Computed values

Within PET-MAD-S 1.6 (machine-learned potential), Sc₆S₂OSe₆ (space group Imm2, #44) ((001) biaxial strain, ε = -2.4%) is found to have a volume of 31.0 Å³ per atom. Within r2SCAN, HfGeO₄ (space group P4̄m2, #115) is found to have a volume of 10.5 Å³ per atom. In the lab, HfGeO4 (I41/a) shows a volume of 10.34 Å³/atom (diffraction). PbPd6Bi (space group P4/mmm) was studied in HSE06, where its volume equals 16.9 Å³ per atom. Within HSE12, NiZnAs (space group F4̄3m, #216) is found to have a volume of 14.6 Å³ per atom. SrAuAs (space group P6̄m2, #187) was studied in PET-OMat-S (machine-learned potential), where its volume equals 25.5 Å³ per atom. InGa₇Te₂Se₆ (space group P3m1, #156) was studied in rev-vdW-DF2, where its volume equals 27.0 Å³ per atom. Within PBEsol, Li₆UO₆ (space group R3̄m, #166) (uniaxial strain ∥ [11̄00]: +1%) is found to have a volume of 11.4 Å³ per atom. Experiment gives unstrained Li6UO6 (R-3m) a volume of 11.35 Å³/atom (diffraction). Within r2SCAN, In₃GaTe₃Se (space group Cm, #8) (uniaxial strain ∥ [010]: -1.5%) is found to have a volume of 27.8 Å³ per atom. Within r2SCAN, Hg₃SeTe₂ (space group Cm, #8) (ordered variant in Imm2) is found to have a volume of 33.5 Å³ per atom. MgSc₃O (space group Cmcm, #63) was studied in r2SCAN, where its volume equals 18.5 Å³ per atom. Zr₄Al (space group I4/mmm, #139) was studied in PBEsol, where its volume equals 21.0 Å³ per atom. Within PBEsol, MgZn₂S₂Se (space group I4mm, #107) is found to have a volume of 18.3 Å³ per atom. PdIn3 (space group Pmmn) was studied in PET-OMat-S (machine-learned potential), where its volume equals 23.3 Å³ per atom. Within PBEsol, UNiGa₅ (space group P4/mmm, #123) (remark: not the ground state) is found to have a volume of 16.7 Å³ per atom. When it is measured, the volume is 17.32 Å³/atom (diffraction). Ti4Ru2NiAl9 (space group P4mm) was studied in PBEsol, where its volume equals 14.6 Å³ per atom. Within PBEsol, Y2ScAlO6 (space group R-3) is found to have a volume of 11.2 Å³ per atom.